Calculated properties

21H-carborundum ((0001) biaxial strain, ε = +3%) was studied in DFT-r2SCAN (remark: without LO-TO splitting), where its top zone-centre optical mode equals 946 cm-1. In experiments on unstrained SiC (3C (zinc blende), F-43m), the highest zone-centre phonon is 797.5 cm⁻¹ (292 K, FTIR reflectance).

Within MGGAC, Lu2Re2C3 in C2/m is found to have a density of electronic states g(E) within roughly 0.2 eV on either side of the Fermi level of 0.311 states/eV per atom.

Within DFT-r2SCAN, chalcopyrite magnesium germanium diarsenide ((100) biaxial strain, ε = -1.2%) is found to have an electron effective mass of 0.11 m_e.

Within DFT-r2SCAN, LaLuAl<sub>2</sub>O<sub>6</sub> in No. 155 is found to have a formation enthalpy of -3.6 eV atom⁻¹.

Zr<sub>5</sub>Zn<sub>2</sub>C<sub>3</sub> in No. 166 was studied in r2SCAN+SOC, where its density of electronic states g(E) within roughly 0.2 eV on either side of the Fermi level equals 0.517 states/eV per atom.

Within WC, AuAl<sub>8</sub> in No. 139 ((100) biaxial strain, ε = +0.75%) is found to have a density of electronic states g(E) within roughly 0.2 eV on either side of the Fermi level of 0.332 states/eV per atom.

KCoF3 in P4/mmm (+1.5% uniaxial strain along [001], other dimensions held) was studied in DFT-PBEsol, where its density of electronic states g(E) within roughly 0.4 eV on either side of the Fermi level equals 0.684 states/eV per atom, its largest atomic spin magnetic moment equals 2.638 μ_B, its energy relative to the unstrained structure equals 0.854 meV/atom and its stress along the uniaxial loading direction (positive for tension) equals 1.977 GPa. In the lab, unstrained KCoF3 (P4/mmm) shows an ordered moment of 3.33 μB (powder, for Co, neutron diffraction).

Within DFT-PBEsol, YScIn2N4 in R3m (+1% biaxial strain in the (0001) plane) is found to have a volume per atom of 13 Å³/atom.

Within r2SCAN+D3(BJ), C<sub>6</sub>H<sub>4</sub>BrNO<sub>3</sub> in No. 14 (under an applied pressure of 1 GPa) (remark: doubtful) is found to have an electron effective mass of 1.99 m_e.

caesium uranyl chloride in No. 12 ((001) biaxial strain, ε = +0.75%) was studied in LDA+U (remark: doubtful), where its hole effective mass (harmonic mean over directions) equals 3.975 m_e.

Within DFT-PBEsol, Cu<sub>3</sub>In<sub>2</sub>Bi in No. 38 (under an applied pressure of 5 GPa) is found to have a volume per atom of 18 Å³/atom.

FePt3Ni2 in P-1 (C2/m order) was studied in DFT-PBEsol, where its density of electronic states g(E) within roughly 0.4 eV on either side of the Fermi level equals 1.095 states/eV per atom, its spin polarization ratio near the Fermi energy equals -39.58 % and its largest atomic spin magnetic moment equals 2.983 μ_B.

Within EAM (force field), AlCu<sub>7</sub> in No. 187 is found to have a volume per atom of 12 Å³/atom.

Within DFT-r2SCAN, PdSnTeSe<sub>3</sub> in No. 4 is found to have an a of 6.579 Å, a unit-cell parameter b of 6.156 Å, a c lattice constant of 7.919 Å, a ρ of 6.108 g/cm3, an average nearest-neighbor distance of 2.547 Å and a conventional unit-cell parameter β of 91.07 degrees.

Within GW (G₀W₀@PBEsol), beryllium monoxide in No. 136 (+1% (001) biaxial strain, out-of-plane dimension fixed) is found to have a calculated band gap of 9.8 eV. In experiments on unstrained BeO (P63mc), the band gap is 10.5 eV (300 K, average over anisotropy).

Within MACE-MPA-0 (machine-learned potential), MgBi<sub>4</sub>O<sub>8</sub> in No. 2 (remark: without LO-TO splitting) is found to have a top zone-centre optical mode of 512 cm-1.

AgAsF<sub>4</sub> in No. 123 was studied in DFT (LDA), where its electron effective mass equals 0.50 m_e.

Zr3TiO8 in P-43m (at 2.5 GPa) was studied in r2SCAN+rVV10, where its calculated band gap equals 3.9 eV.

Within DFT-PBEsol, tetragonal lutetium digermanate is found to have a B<sub>0</sub> of 151 GPa.

Within SCAN+rVV10, Hf2TiW3C2 in P3m1 is found to have a density of electronic states g(E) within roughly 0.2 eV on either side of the Fermi level of 0.879 states/eV per atom.

CdIn2SiO6 in R3 was studied in GW (G₀W₀@r2SCAN), where its calculated band gap equals 2.8 eV.

Bi<sub>2</sub>Sb<sub>2</sub>Se<sub>3</sub>Te<sub>3</sub> in No. 166 (R-3m ordered phase, 20% dissimilar pairs) was studied in HSE06+D3(BJ), where its calculated band gap equals 0.4 eV.

MoAg in Pmma (on the lattice of MoPt) was studied in DFT-r2SCAN, where its average nearest-neighbor distance equals 2.635 Å and its mean Ag-site bond distance (CN = 12) equals 2.787 Å.

RuNi6Ag3 in P3m1 was studied in DFT-r2SCAN, where its density of electronic states g(E) within roughly 0.2 eV on either side of the Fermi level equals 0.913 states/eV per atom, its spin polarization ratio near the Fermi energy equals -42.23 % and its largest atomic spin magnetic moment equals 0.837 μ_B.

PtRh3Al4 in Im-3m (on the lattice of PtNi3Al4) was studied in MACE-MPA-0 (machine-learned potential), where its longitudinal sound velocity v<sub>l</sub> (polycrystalline) equals 6.571 km s⁻¹, its speed of sound (shear waves, polycrystal) equals 3.234 km s⁻¹ and its elastic Debye temperature θ<sub>D</sub> equals 462.2 K.

Within DFT-r2SCAN, Ni<sub>5</sub>CoCu<sub>4</sub>Bi<sub>2</sub> in No. 8 (remark: doubtful: it relaxed to a cell whose proportions differ from the given one's by over 8%) is found to have a volume per atom of 13 Å³/atom.

Within MACE-MPA-0 (machine-learned potential), WMo2O8 in C2/m (remark: without LO-TO splitting) is found to have a top zone-centre optical mode of 962 cm-1.

ZrFeCoIn in No. 216 was studied in DFT-PBEsol, where its density of electronic states g(E) within roughly 0.2 eV on either side of the Fermi level equals 0.330 states/eV per atom, its ⟨v<sub>F</sub>⟩ equals 2.213 10⁵ m/s, its G<sub>VRH</sub> equals 92.98 GPa, its VRH Young's modulus equals 237.2 GPa, its elastic stiffness coefficient c<sub>11</sub> equals 288.4 GPa and its elastic stiffness coefficient c<sub>12</sub> equals 120.1 GPa.

LuCuO3 in R-3c was studied in DFT-PBEsol, where its volume per atom equals 10 Å³/atom.

Within DFT-r2SCAN, Si<sub>3</sub>Ge<sub>6</sub>C in No. 160 ([0001] axis strained uniaxially by -2%) is found to have an average strain perpendicular to the loading direction of 0.357 %.

Within LAK, LaPd3Ni2 in P6/mmm (remark: doubtful: it includes the strain energy of another functional's geometry) is found to have a formation enthalpy of -0.3 eV atom⁻¹.

Within DFT-r2SCAN, Li2RuO3 in Immm is found to have a ρ of 5.199 g/cm3, an average nearest-neighbor distance of 1.989 Å, an a of 2.906 Å, a unit-cell parameter b of 3.968 Å, a c lattice constant of 9.027 Å and a mean Ru-site bond distance (CN = 6) of 2.010 Å.